{"compound": "SnSiGe2", "space_group": "Cm", "system": "+1% biaxial strain in the (001) plane", "method": "WC", "V/N [A^3/atom]": 25}
{"compound": "Cd5S2SeTe2", "space_group": "R3m", "system": "uniaxial strain ∥ [0001]: -1.5%", "method": "Stillinger-Weber (force field)", "remark": "without LO-TO splitting", "maximum zone-center phonon frequency (no LO-TO splitting) [cm^-1]": 351}
{"compound": "Ba3WS6", "space_group": "Fm-3m", "method": "PET-MAD-S 1.6 (machine-learned potential)", "V/N [A^3/atom]": 29}
{"compound": "FeTaO2Se2", "space_group": "P2/m", "method": "GGA-PBEsol", "density of states within about 0.4 eV of the Fermi energy [states/eV per atom]": 0.521, "largest local spin magnetic moment μ_spin [μ_B]": 3.078}
{"compound": "fcc cobalt", "method": "r²SCAN", "density of states within about 0.2 eV of the Fermi energy [states/eV per atom]": 0.641, "average Fermi velocity [10⁵ m/s]": 5.477, "DOS spin polarization near E_F [%]": -59.98, "G_VRH [GPa]": 112.5, "polycrystalline Young's modulus (Hill) [GPa]": 287.9, "C11 [GPa]": 296.2, "measured": "Young's modulus 199.7 GPa (β (fcc), 298 K), C11 225 GPa (298 K); Co (P63/mmc): shear modulus 80 GPa (298 K)"}
{"compound": "Ba2OBr2", "space_group": "Ibam", "system": "on the lattice of Ba2OI2", "method": "LDA", "average nearest-neighbour interatomic distance [angstrom]": 2.890, "average distance from the Br site to its 10 nearest neighbors [angstrom]": 3.689}
{"compound": "titanium arsenide (TiAs)", "space_group": "Fm-3m", "system": "with the lattice vectors of ZrAs", "method": "WC", "density of states within about 0.2 eV of the Fermi energy [states/eV per atom]": 0.975, "average Fermi velocity [10⁵ m/s]": 3.675}
{"compound": "PdNi3Ge2Si2", "space_group": "Pm", "system": "under biaxial strain of +2.4% in the (100) plane", "method": "GGA-PBEsol", "density of states within about 0.2 eV of the Fermi energy [states/eV per atom]": 0.323, "average in-plane stress (σ_xx + σ_yy)/2 (tensile > 0) [GPa]": 5.170}
{"compound": "InBSb2", "space_group": "R3m", "method": "PET-OMAD-S (machine-learned potential)", "frequency of the lowest Γ-point optical mode (negative values denote imaginary frequencies) [cm^-1]": 43.87}
{"compound": "PbSnMoO6", "space_group": "P312", "method": "GW (G0W0 from PBE)", "calculated direct gap E_g,dir [eV]": 1.975}
{"compound": "Ti4W2AlSn", "space_group": "R-3m", "method": "GGA-PBE", "density of states within about 0.2 eV of the Fermi energy [states/eV per atom]": 0.494}
{"compound": "K2TaSbO6", "space_group": "P4/mmm", "method": "HSE06@PBE", "calculated direct gap E_g,dir [eV]": 3.008}